We ran HSE06 on rhombohedral BiSbTe2Se [R3m, No. 160] and found that its calculated minimum direct energy gap is 0.58 eV.

When rhombohedral AcHfF7 [R3, No. 146] is calculated with HSE06, the calculated minimum direct energy gap is 9.69 eV.

We ran HSE06 on monoclinic Sr3ScAlP4 [C2, No. 5] and found that its calculated minimum direct energy gap is 2.25 eV.

We ran HSE06+D3 on rhombohedral Sb2TeSe2 [R3m, No. 160] and found that its calculated minimum direct energy gap is 0.68 eV, its mass per unit volume is 6.33 g/cm3 and its energy relative to the most stable decomposition products is 12 meV atom⁻¹.

We ran r2SCAN+U on FeO [P321] and found that its calculated minimum direct energy gap is 1.86 eV.

When orthorhombic scandium chromite (ScCrO3) [Pnma, No. 62] is calculated with HSE06, the calculated minimum direct energy gap is 4.33 eV.

When tetragonal BaPbF4 [I4_1/amd, No. 141] is calculated with HSE06, the calculated minimum direct energy gap is 6.25 eV.

When monoclinic Pb2PdBr6 [P2_1/c, No. 14] is calculated with HSE06, the calculated minimum direct energy gap is 2.16 eV.

When tetragonal BaAu2O4 [I4_1/a, No. 88] is calculated with HSE06, the calculated minimum direct energy gap is 3.12 eV.

We ran PBE on rhombohedral bismuthyl fluoride (BiOF) [R-3m, No. 166] and found that its calculated minimum direct energy gap is 3.12 eV. In the lab, BiOF (P4/nmm) shows a band gap of 3.4 eV.

When defect pyrochlore CsTaTeO6 [Imma, No. 74] is calculated with PBE, the calculated minimum direct energy gap is 2.53 eV.

We ran HSE06 on cubic caesium potassium antimonide and found that its calculated minimum direct energy gap is 1.77 eV. Experimentally, it has a band gap of 1.0 eV.

When hexagonal LiBaP [P-6m2, No. 187] is calculated with HSEsol, the calculated minimum direct energy gap is 1.25 eV, the mass per unit volume is 3.96 g/cm3 and the energy relative to the most stable decomposition products is 38 meV atom⁻¹.

When hexagonal RbLuS2 [P6_3/mmc, No. 194] is calculated with HSE06, the calculated minimum direct energy gap is 4.15 eV.

We ran HSE06 on triclinic KHf2AsSe3 [P-1, No. 2] and found that its calculated minimum direct energy gap is 1.05 eV.

We ran r2SCAN on β-MgMoO4 [C2/m] and found that its calculated minimum direct energy gap is 4.15 eV. In the lab, it shows an optical gap of 4.97 eV (the energy at which the edge's Urbach tails converge, from 100 to 500 K, by optical absorption, on a single crystal).

When KTl3CuCl5 [P-4m2] is calculated with r2SCAN+rVV10, the calculated minimum direct energy gap is 0.78 eV.

We ran HSE06 on K2Be5H12 [P1] and found that its calculated minimum direct energy gap is 6.24 eV.

When Ba2Sr(PO4)2 [R-3m] is calculated with r2SCAN, the calculated minimum direct energy gap is 6.15 eV.

We ran HSE06 on tetragonal TlHgF2 [I4/mmm, No. 139] and found that its calculated minimum direct energy gap is 3.60 eV.

We ran PBE on Ba2YInTe5 [Cmc21] and found that its calculated minimum direct energy gap is 0.73 eV. Experiment gives it a band gap of 1.36 eV (powder, diffuse reflectance).

When triclinic K3Ag(CN)3 [P-1, No. 2] is calculated with HSE06, the calculated minimum direct energy gap is 3.19 eV.

We ran HSE06 on CaMgN2 [P63/mmc] and found that its calculated minimum direct energy gap is 1.37 eV and its mass per unit volume is 3.17 g/cm3.

We ran HSE06 on Li2MgSiS4 [Pmn21] and found that its calculated minimum direct energy gap is 4.50 eV.

When NiO2 [Pa-3] is calculated with r2SCAN+rVV10, the calculated minimum direct energy gap is 2.14 eV.

When MgTiTe2 [P-3m1] is calculated with r2SCAN, the calculated minimum direct energy gap is 0.52 eV.

When KTlO2 [R-3m] is calculated with HSE06, the calculated minimum direct energy gap is 2.27 eV.

When monoclinic Ag2PbCdS4 [Pc, No. 7] is calculated with HSE06, the calculated minimum direct energy gap is 0.60 eV.

When cubic CsMnF6 [Pa-3, No. 205] is calculated with r2SCAN+U, the calculated minimum direct energy gap is 0.67 eV.

When rhombohedral copper monobromide (CuBr) [R3m, No. 160] is calculated with HSE06, the calculated minimum direct energy gap is 2.31 eV. When CuBr (F-43m) is measured, the band gap is 3.08 eV.

When KTlPb2S3 [C2] is calculated with HSE06, the calculated minimum direct energy gap is 1.87 eV.

When tetragonal tellurium(IV) oxide (TeO2) [P4_2/ncm, No. 138] is calculated with HSE06, the calculated minimum direct energy gap is 4.13 eV. Experiment gives TeO2 (alpha-TeO2 (paratellurite), P41212) a smallest direct gap of 3.79 eV (powder, diffuse reflectance spectroscopy).